Sn$_{2}$Hg$_{3}$K$_{2}$S$_{8}$ (Aea2, #41) was studied in DFT-PBEsol, where its formation energy equals -0.54 eV per atom.
Within HSE06+D3, Cs$_{2}$W$_{3}$O$_{12}$Te (P6$_{3}$, #173) is found to have a formation energy of -2.00 eV per atom.
Hf$_{3}$Si$_{2}$ (P4/mbm, #127) was studied in DFT-r2SCAN, where its formation energy equals -0.85 eV per atom.
antifluorite sodium oxide was studied in rVV10, where its formation energy equals -1.39 eV per atom. Experimentally, it has a formation enthalpy of -99.45 kcal/mol (291 K).
Within DFT-PBEsol, CsCl-type cesium auride is found to have a formation energy of -0.18 eV per atom.
Within r2SCAN0, cobalt triphosphide skutterudite is found to have a formation energy of -0.42 eV per atom. When CoP3 (Im-3) is measured, the formation enthalpy is -65 kcal/mol (298 K).
Within HSE06, corrected for spin-orbit coupling, ReSi (P213) is found to have a formation energy of -0.33 eV per atom. Experiment gives it a formation enthalpy of -52.7 kJ/mol, or -0.273 eV/atom (cubic, 298 K, uncertainty 20.9 kJ/mol).
Within HSE06, corrected for spin-orbit coupling, NiWO4 (P2/c) is found to have a formation energy of -1.95 eV per atom. In experiments on NiWO4 (P2/c), the formation enthalpy is -1.9499 eV/atom (monoclinic, 298 K).
Pb5Ge3O11 (P3) was studied in r2SCANh, where its formation energy equals -1.56 eV per atom.
NiDySb (F-43m, #216) was studied in revPBE+D3, where its formation energy equals -0.95 eV per atom.
Within r2SCAN+rVV10, corrected for spin-orbit coupling, rock-salt europium telluride (Fm-3m, #225) is found to have a formation energy of -1.97 eV per atom. In experiments on it, the formation enthalpy is -389.9 kJ/mol.
K4Nb6O17 (Pna21) was studied in PBE+D3, where its formation energy equals -2.59 eV per atom.
Within DFT (LDA), calcium dialuminate (C2/c, #15) is found to have a formation energy of -3.37 eV per atom. In the lab, it shows a formation enthalpy of -4023 kJ/mol (monoclinic).
Within DFT (LDA), Hg$_{2}$Pt (P4/mmm, #123) is found to have a formation energy of -0.11 eV per atom. As measured, it has a formation enthalpy of -44.4 kJ/mol (quoted).
molybdenum diiodide (Cmce, #64) was studied in B3LYP (remark: it relaxed far from the starting structure), where its formation energy equals -0.50 eV per atom. As measured, it has a formation enthalpy of -105 kJ/mol.
Within LAK, Cd$_{4}$P$_{2}$I$_{3}$ (Pbca, #61) is found to have a formation energy of -0.51 eV per atom.
Within DFT (LDA), ZnSeO3 (Pbca) is found to have a formation energy of -1.33 eV per atom. Experimentally, ZnSeO3 (phase not stated) has a formation enthalpy of -155.9 kcal/mol, or -1.352 eV/atom (298 K).
CsCl-type MgLa was studied in optB86b-vdW, where its formation energy equals -0.10 eV per atom. Experimentally, it has a formation enthalpy of -4.3 kcal/mol (298 K).
Ba3ThSe7 (Imm2) was studied in r2SCAN, corrected for spin-orbit coupling, where its formation energy equals -1.92 eV per atom.
orthorhombic dicalcium germanide was studied in HSEsol, where its formation energy equals -0.67 eV per atom.
Within BEEF-vdW, magnesite (magnesium carbonate) is found to have a formation energy of -2.06 eV per atom. In the lab, it shows a formation enthalpy of -1095.8 kJ/mol (magnesite, 298.15 K).
Within HSE06+D3, LaSbS$_{2}$Br$_{2}$ (P2$_{1}$/c, #14) is found to have a formation energy of -1.50 eV per atom.
cesium tetrachloromercurate (Pnma, #62) was studied in vdW-DF3-opt2, where its formation energy equals -1.60 eV per atom.
Within r2SCAN, corrected for spin-orbit coupling, SnGaKSe$_{4}$ (I222, #23) is found to have a formation energy of -0.84 eV per atom.